Simulation summary

1. CdZn4SeTe4 (space group Imm2), (100) surface, 8.6 Å film: HSE E_surf 0.27 J/m2
2. tetragonal Ir1 N2 Sn1 Sr5 (space group P4/mmm), neutral N vacancy, 36-atom cell, from the pure elements: r2SCAN+D3(BJ) (remark: not the ground state) formation energy E_f 2.60 eV
3. ThFe2Ge2 (space group I4/mmm), (101) surface, 11.3 Å film: HSE03 calculated E_gap 0.00 eV
4. tetragonal Ge1 O6 Ti2 (space group P4₂/mnm), (001) surface, 13.2 Å film: HSE calculated minimum direct band gap 3.072 eV
5. tetragonal Cu1 Ir4 La2 P3 (space group P4̄m2), substitutional Ca on the La site, 1 in 6: r2SCAN+D3(BJ)-ATM electronic density of states near the Fermi level (within about 0.4 eV) 0.332 states/eV per atom
6. tetragonal Ag1 Cu1 In2 Te4 (space group I4̄2m), (100) surface, 15.8 Å film: PET-OMat-S (machine-learned potential) E_surf 0.56 J/m2
7. orthorhombic Ga1 Se2 Y3 (space group Immm), (010) surface, 14.4 Å film: GGA-PBEsol calculated E_gap 0.00 eV
8. monoclinic Pb1 Sn5 Te6 (space group C2/m): HSE calculated E_gap 0.41 eV
9. cubic Ga4 W1 (space group Im3̄m), neutral Ga self-interstitial, 25-atom cell, W-rich: r²SCAN formation energy E_f 0.92 eV
10. MnCo5Ga2 (space group I4/mmm), (100) surface, 8.0 Å film: HSE (remark: doubtful: it includes the strain energy of another functional's geometry) E_surf 1.54 J/m2
11. tetragonal Cu2 In1 Sc2 (space group P4/mbm), substitutional Pt on the Cu site, 1 in 12: GGA-PBEsol electronic density of states near the Fermi level (within about 0.4 eV) 0.655 states/eV per atom
12. L12 ZrAl₃: LDA electronic density of states near the Fermi level (within about 0.4 eV) 0.420 states/eV per atom
13. monoclinic Mn1 Ni1 (space group P2/m): HSE electronic density of states near the Fermi level (within about 0.4 eV) 0.333 states/eV per atom, degree of spin polarisation around EF -36.36 %, largest atomic spin magnetic moment 3.804 Bohr magnetons
14. monoclinic Co4 Ni8 Pt1 (space group C2/m), (001) surface, 10.2 Å film: r²SCAN magnetization M 1.11 μ_B/atom
15. tetragonal Al4 Au1 Sc5 (space group P4/mmm), (101) surface, 9.9 Å film: r²SCAN E_surf 1.59 J/m2
16. orthorhombic Ca1 Lu2 O4 (space group Cmcm): MACE-MPA-0 (machine-learned potential) volume 13.4 Å^3/atom; vs experiment: Ca1 Lu2 O4 (Pnma): volume = 13.29 Å³/atom (diffraction)
17. rhombohedral Ga1 Ni1 O3 (space group R3̄), (001) surface, 8.8 Å film: r²SCAN E_surf 1.05 J/m2
18. FeZn2 (space group I4/mmm), (110) surface, 7.3 Å film: r²SCAN workfunction 4.33 eV
19. MgO (space group P63mc): HSE03 calculated minimum direct band gap 5.008 eV; vs experiment: MgO (Fm-3m): band gap = 7.8 eV (direct)
20. triclinic Bi1 K3 O4 (space group P1̄), (010) surface, 12.3 Å film: GGA-PBEsol EA 3.56 eV
21. TiIrCoGe (space group I-4m2), (100) surface, 7.7 Å film: r²SCAN workfunction 4.37 eV
22. tetragonal ordered Hf₀.₅Zr₂.₅In₂ (space group P4/mmm), (110) surface, 4.4 Å film: r²SCAN mean nearest-neighbour (NN) spacing 3.074 Å, height difference between the highest and lowest nuclei in the film 2.324 Å, shortest interatomic distance d_min 2.923 Å
23. RuB (space group P-6m2), Li substituting for Ru, 1 in 18: r2SCAN+SOC electronic density of states near the Fermi level (within about 0.4 eV) 0.301 states/eV per atom
24. cubic Au1 Nb6 Ni1 (space group Pm3̄), substitutional Pt on the Ni site, 1 in 4: MS-PBEl electronic density of states near the Fermi level (within about 0.4 eV) 1.126 states/eV per atom
25. rhombohedral Al4 Pd1 Si1 (space group R3̄m), substitutional Ge on the Al site (4-fold site), 1 in 16: PET-OMat-S (machine-learned potential) energy of substitution 0.44 eV
26. rhombohedral O6 Sn1 Sr4 (space group R3̄c), substitutional Bi on the Sn site, 1 in 4: GGA-PBEsol energy of substitution 2.89 eV
27. SnC6Si (space group I-4): PET-OMat-S (machine-learned potential) Debye temperature from elastic constants 954.2 K
28. Mo2Si5C7 (space group R3m): MACE-MPA-0 (machine-learned potential) formation energy -0.06 eV atom⁻¹
29. orthorhombic O1 Se2 Sn1 Y1 (space group Cmme): HSE06+D3(BJ) electronic density of states near the Fermi level (within about 0.4 eV) 0.130 states/eV per atom
30. orthorhombic Pd3 Se2 (space group Cmcm), (100) surface, 5.4 Å film: r2SCAN+SOC workfunction 4.93 eV
31. tetragonal Ag1 Cl6 Cu1 Tl2 (space group I4/mmm): r²SCAN electronic density of states near the Fermi level (within about 0.4 eV) 0.226 states/eV per atom
32. tetragonal Ce1 F1 Se1 (space group P4/nmm): TM volume 19.5 Å^3/atom